First-principles data

At the r2SCAN level, PdAc2O4 (I4/mmm) shows a K0 of 126 GPa.
According to r2SCAN, Ta9O21(AsO4) (I-4) has a K0 of 190 GPa.
According to r2SCAN, LiSr2CuO4 (I4/mmm) has a K0 of 100 GPa.
At the r2SCAN level, ZrZn2Al (P4/mmm) shows a K0 of 110 GPa.
At the r2SCAN level, Th3P4 (thorium(IV) phosphide) (I-43d) shows a K0 of 111 GPa. In experiments on it, the bulk modulus is 126 GPa.
According to r2SCAN, YAlO3 (yttrium orthoaluminate) (Cmcm) has a K0 of 213 GPa. Measurements on YAlO3 (Pnma) find a bulk modulus of 192 GPa.
According to r2SCAN, PdPtAg (Imm2) has a K0 of 178 GPa.
According to r2SCAN, thiospinel CuIr2S4 (Fd-3m) has a K0 of 125 GPa.
According to r2SCAN, 2H-silicon carbide (P63mc) has a K0 of 228 GPa. When SiC (phase not stated) is measured, the bulk modulus is 210 GPa (polycrystal, 298 K).
At the r2SCAN level, Be4P6N12Te (I-43m) shows a K0 of 168 GPa.
According to r2SCAN, Sr2PdO3 (Immm) has a K0 of 110 GPa.
At the r2SCAN level, AcSi2P2N7 (Pmn21) shows a K0 of 131 GPa.
At the r2SCAN level, NaLuS2 (R-3m) shows a K0 of 52 GPa.
At the r2SCAN level, LiYS2 (R-3m) shows a K0 of 51 GPa.
According to r2SCAN, PdPtCu (C2/m) has a K0 of 206 GPa.
According to r2SCAN, ZnSc2Ga2O7 (R3m) has a K0 of 193 GPa.
According to r2SCAN, Mg2TiO3 (P63/mmc) has a K0 of 195 GPa.
According to r2SCAN, Ba2PtTiO6 (Fm-3m) has a K0 of 180 GPa.
At the r2SCAN level, Hf2Ga3Sb (Cmcm) shows a K0 of 108 GPa.
According to r2SCAN, rocksalt barium sulphide (Fm-3m) has a K0 of 44 GPa. Measurements on it find a bulk modulus of 55.1 GPa (high-pressure X-ray diffraction).
According to r2SCAN, Li2MoO4 (Fd-3m) has a K0 of 73 GPa.
According to r2SCAN, LiSrSF (P4/nmm) has a K0 of 55 GPa.